First-principles data

We ran rev-vdW-DF2 on tetragonal MgCuO₂ [No. 99] and found that its lattice constant a is 3.903 Å, its density is 3.796 g/cm³ and its mean distance to the nearest neighbour is 1.962 Å.

When rhombohedral Ga₅As₂Sb₃ [No. 160] (+2% biaxial strain in the (0001) plane) is calculated with DFT (PBEsol), the volume is 27.0 Å³/atom.

We ran rVV10 on trigonal HfSnS₂Se₂ [No. 156] and found that its elastic constant C33 is 37.98 GPa, its elastic constant C44 is 8.50 GPa and its Poisson's ratio (Hill average) is 0.260.

We ran MACE-MPA-0+D3(BJ) (machine-learned potential) on monoclinic WMo₃Se₃S₃Te₂ [No. 6] (+4.5% biaxial strain in the (001) plane, other dimensions held) and found that its energy relative to the unstrained cell is 49.66 meV/atom and its mean in-plane stress, positive in tension is 7.871 GPa.

We ran DFT (PBE) on pre-perovskite PbTiO₃ [No. 87] and found that its hole mass (harmonic mean over directions) is 1.221 m_e.

When tetragonal CuInTe₂ [No. 115] is calculated with PBE+D3(BJ), the density is 6.670 g/cm³, the mean distance to the nearest neighbour is 2.802 Å, the lattice constant a is 4.282 Å, the lattice constant c is 5.887 Å and the mean distance from the In site to its 4 nearest neighbours is 2.802 Å. When CuInTe2 (chalcopyrite, I-42d) is measured, the density is 6.1 g/cm³.

We ran SCAN on rhombohedral MgZnSe₂ [No. 166] (at 0.5 GPa) and found that its volume is 19.4 Å³/atom.

When Rb2TeO3 [C2/m] is calculated with DFT (PBE), the volume is 25.6 Å³/atom. In the lab, it shows a volume of 22.73 Å³/atom (diffraction).

When trigonal NbWMo₂S₈ [No. 156] (+2.25% biaxial strain in the (0001) plane) is calculated with PBE+D3(BJ), the calculated band gap is 0.00 eV.

We ran DFT (PBE) on rock-salt NaBr [Fm-3m] (+1.2% biaxial strain in the (001) plane) and found that its static permittivity is 7.3. Experiment gives unstrained NaBr (Fm-3m) a static permittivity of 6.4.

When monoclinic Zn₂HfSnO₆ [No. 14] (-3% biaxial strain in the (010) plane) is calculated with DFT (PBEsol), the energy relative to the unstrained cell is 21.45 meV/atom and the mean in-plane stress, positive in tension is -10.33 GPa.

We ran r2SCANh+D4 on Cu2In2S3Se [C2] (+0.5% uniaxial strain along [010]) and found that its calculated smallest direct gap is 0.928 eV. Experiment gives CuInS1.5Se0.5 (alloy, I-42d) a band gap of 1.3 eV (film, spray pyrolysis).

When hexagonal MoReSe₄ [No. 187] (at 4.5 GPa) is calculated with PBE+D3(BJ), the volume is 18.1 Å³/atom.

We ran LAK on rhombohedral CuCrS₂ [No. 160] and found that its largest spin moment on one atom is 3.038 μB. In the lab, it shows an ordered moment of 2.37 μB (for Cr, by neutron diffraction).

When orthorhombic Ti₂IrNiSi₂ [No. 31] (+3% biaxial strain in the (100) plane) is calculated with DFT-LDA, the density of states within about 0.4 eV of the Fermi level is 0.681 states/eV per atom.

When GeZrO3 [I4/m] (at 1 GPa) is calculated with rev-vdW-DF2, the volume is 15.3 Å³/atom.

We ran HSE06 hybrid DFT on orthorhombic Cu₃TaAs₂I₂ [No. 35] (+1.5% biaxial strain in the (010) plane) and found that its calculated band gap is 1.07 eV.

When cubic EuZr₃O₄F₆ [No. 225] is calculated with PBE+U, the net moment is 0.50 μB/atom.

When tetragonal In₂Ga₃Sb₅ [No. 119] (+1.6% biaxial strain in the (001) plane) is calculated with vdW-DF-cx, the volume is 32.4 Å³/atom.

When rhombohedral Zn₂SeTe [No. 160] is calculated with PET-MAD-S 1.6+D3(BJ) (machine-learned potential), the shear modulus (Hill average) is 26.46 GPa, the Young's modulus (Hill average) is 68.48 GPa, the elastic constant C11 is 95.31 GPa, the elastic constant C12 is 36.47 GPa, the elastic constant C13 is 32.73 GPa and the elastic constant C33 is 104.5 GPa.

When cubic Ag₃CdNiSe₄ [No. 215] (spins ferromagnetic) is calculated with DFT (PBE), the volume is 25.3 Å³/atom.

When trigonal InBN₂ [No. 156] is calculated with SevenNet-0 (machine-learned potential), the lowest optical phonon at the zone centre (negative if imaginary) is -87.98 cm⁻¹.

When monoclinic Nb₂W₂SSe₇ [No. 6] (+2% biaxial strain in the (001) plane) is calculated with DFT (PBE), the density of states within about 0.4 eV of the Fermi level is 0.443 states/eV per atom.

We ran DFT-LDA on tetragonal SnGe₅ [No. 119] and found that its volume is 23.6 Å³/atom.